HSE06 gives monoclinic ordered AgGaSe1.5Te0.5 (C2, monoclinic) a calculated largest gap near E_F of 1.334 eV and a calculated HOMO-LUMO energy gap ΔE_HL of 1.334 eV.
PBEsol predicts that Na substituting for Ca in CaLa2HfO6 (P21/c) (1 in 4) has a calculated largest gap near E_F of 4.400 eV and a calculated HOMO-LUMO energy gap ΔE_HL of 0.000 eV.
HSE06 gives Sb replacing Bi in trigonal Cs3Bi2Cl9 (P321, trigonal) (substituted fraction x = 1/4) a calculated largest gap near E_F of 3.732 eV and a calculated HOMO-LUMO energy gap ΔE_HL of 3.732 eV. Measurements on Cs3Bi2Cl9 (Pnma) find an optical gap of 3.28 eV (the energy of the exciton peak, at room temperature, by spectroscopic ellipsometry, on a single crystal).
HSE06 predicts that a neutral missing Se atom (site 1 of 2) in rhombohedral KBiSe2 (R3m, rhombohedral) (28 atoms per supercell) has a calculated largest gap near E_F of 1.267 eV and a calculated HOMO-LUMO energy gap ΔE_HL of 1.267 eV. Experimentally, undoped KBiSe2 (R-3m) has a band gap of 1.09 eV (powder, diffuse reflectance).
DD-RSH-CAM predicts that Cr replacing Ga in zinc blende GaN (with 3.7% chromium) (remark: doubtful: the cells may be in different spin or electronic states, so their differences needn't come from the stated change) has a calculated largest gap near E_F of 2.229 eV and a calculated HOMO-LUMO energy gap ΔE_HL of 2.229 eV. Experimentally, undoped GaN (zincblende, F-43m) has a band gap of 3.3 eV (0 K).
HSE06 gives Se substituting for O (site 3 of 4) in LiHZnCO4 (Pmn21) (1 in 16) a calculated largest gap near E_F of 4.360 eV and a calculated HOMO-LUMO energy gap ΔE_HL of 4.360 eV.
M05-2X predicts that Tl replacing In in trigonal In2ZrF6 (P-3m1, trigonal) (with 16.7% thallium) has a calculated largest gap near E_F of 6.192 eV and a calculated HOMO-LUMO energy gap ΔE_HL of 6.192 eV.
HSE12 gives Bi substituting for Ge in a sheet of Ge2AlTaO6 (1 in 6) a calculated largest gap near E_F of 2.690 eV, a calculated HOMO-LUMO energy gap ΔE_HL of 1.427 eV, a total magnetic moment per cell of 1 μ_B and a largest on-site spin moment of 0.329 μ_B.
HSE06 predicts that Cu replacing Ge in thortveitite-type Sc2Ge2O7 (with 16.7% copper) has a calculated largest gap near E_F of 3.485 eV, a calculated HOMO-LUMO energy gap ΔE_HL of 1.964 eV, a total magnetic moment per cell of 1 μ_B and a largest on-site spin moment of 0.339 μ_B.
MGGAC predicts that rhombohedral Pb3SnSe2Te2 (R3m, rhombohedral) has a calculated largest gap near E_F of 0.836 eV and a calculated HOMO-LUMO energy gap ΔE_HL of 0.836 eV.
HSE06 gives tetragonal Ge3N4 (I4_1/amd, tetragonal) a calculated largest gap near E_F of 3.454 eV and a calculated HOMO-LUMO energy gap ΔE_HL of 3.454 eV.
HSE06 gives Se substituting for S (site 2 of 2) in Rb2Ag2GeS4 (C2/c) (1 in 16) a calculated largest gap near E_F of 2.997 eV and a calculated HOMO-LUMO energy gap ΔE_HL of 2.997 eV.
r2SCAN predicts that Cd replacing Hf in monoclinic HfO2 (P2_1/c, monoclinic) (with 12.5% cadmium) has a calculated largest gap near E_F of 4.305 eV and a calculated HOMO-LUMO energy gap ΔE_HL of 0.029 eV. In the lab, undoped HfO2 (monoclinic, P21/c) shows a band gap of 5.7 eV.
HSE06 gives H substituting for O (3-fold site) in Ba3WO6 (C2/m) (1 in 24) a calculated largest gap near E_F of 4.080 eV and a calculated HOMO-LUMO energy gap ΔE_HL of 0.000 eV.
HSE06+D3(BJ) predicts that P replacing S (site 1 of 4) in monoclinic ordered In0.75Ga0.25Se0.5S0.5 (Pm, monoclinic) (substituted fraction x = 1/8) has a calculated largest gap near E_F of 1.064 eV and a calculated HOMO-LUMO energy gap ΔE_HL of 0.000 eV.
LDA predicts that Cd replacing Si in reidite (ZrSiO4) (substituted fraction x = 1/8) has a calculated largest gap near E_F of 3.616 eV and a calculated HOMO-LUMO energy gap ΔE_HL of 0.000 eV. In the lab, undoped ZrSiO4 (body-centred tetragonal, I41/amd) shows a band gap of 6.5 eV (approximate).
r2SCAN+rVV10 predicts that Ti replacing Sr (10-fold site) in palmierite-type Sr3V2O8 (substituted fraction x = 1/6) has a calculated largest gap near E_F of 2.526 eV and a calculated HOMO-LUMO energy gap ΔE_HL of 0.518 eV. Measurements on undoped Sr3V2O8 (R-3m) find an optical gap of 3.75 eV (powder, diffuse reflectance edge).
HSE06 predicts that In6AlP5Sb2 (P1) has a calculated largest gap near E_F of 0.835 eV and a calculated HOMO-LUMO energy gap ΔE_HL of 0.835 eV.
HSE06 gives a neutral missing Si atom (site 1 of 5) in rhombohedral Si3C (R3, rhombohedral) (48 atoms per supercell) (remark: doubtful: a label or description may not fit the structure that was computed) a calculated largest gap near E_F of 0.761 eV and a calculated HOMO-LUMO energy gap ΔE_HL of 0.000 eV.
HSE06 predicts that a neutral missing Mg atom (site 1 of 3) in monoclinic Mg3CdZn3O7 (Cm, monoclinic) (28 atoms per supercell) (remark: doubtful) has a calculated largest gap near E_F of 0.886 eV.
HSE06 predicts that a neutral Zn interstitial in MgZn5SeTe5 (P3m1) (36-atom cell) has a calculated largest gap near E_F of 1.811 eV and a calculated HOMO-LUMO energy gap ΔE_HL of 1.811 eV.
r2SCAN+rVV10 gives Sb replacing Ag in 2H-AgAlO2 (substituted fraction x = 1/8) a calculated largest gap near E_F of 0.962 eV and a calculated HOMO-LUMO energy gap ΔE_HL of 0.000 eV. In the lab, undoped AgAlO2 (β, cristobalite type) shows a band gap of 2.83 eV.
TASK predicts that As replacing S in orthorhombic Rb2NiS2 (Immm, orthorhombic) (with 25% arsenic) (remark: doubtful) has a calculated largest gap near E_F of 0.475 eV.
CAM-B3LYP predicts that P replacing As (4-fold site) in rhombohedral KCd2Zn2As3 (R-3m, rhombohedral) (substituted fraction x = 1/12) has a calculated largest gap near E_F of 2.678 eV and a calculated HOMO-LUMO energy gap ΔE_HL of 2.678 eV.